## Co2Cr3MoS8 in R-3m, #166
DFT (r2SCAN) results
volume: 17.7 Å³ per atom

## CeZrAs4 in P4mm, #99
DFT (r2SCAN) results
volume: 21.1 Å³ per atom

## TlPbF3 in R3c, #161
PBE0 results
volume: 20.9 Å³ per atom

## YRhIn in P-62m, #189
DFT (r2SCAN) results
volume: 21.1 Å³ per atom

## CrTe2 in Pnnm, #58
DFT (r2SCAN) results
volume: 25.5 Å³ per atom

## HgAu2SnSe4 in Pc, #7
r²SCAN+rVV10 results
volume: 27.4 Å³ per atom

## GdCu6O8Cl in Fm-3m, #225
DFT (r2SCAN) results
volume: 12.2 Å³ per atom

## Ra3BiO3Br3 in Pnma
r²SCAN+rVV10 results
volume: 29.1 Å³ per atom

## KZrTiF7 in Cmcm, #63
DFT (r2SCAN) results
volume: 14.6 Å³ per atom

## AgCuO2 in P21/c, #14, no spin
r²SCAN+rVV10 results
volume: 11.3 Å³ per atom
measured: AgCuO2 (P21/c): volume 11.88 Å³/atom (diffraction)

## Li2AgGe in R-3m, #166
DFT (r2SCAN) results
volume: 15.2 Å³ per atom
measured: volume 15.20 Å³/atom (150 K, diffraction)

## Rb2KIrO6 in I4/m, #87
DFT (r2SCAN) results
volume: 17.3 Å³ per atom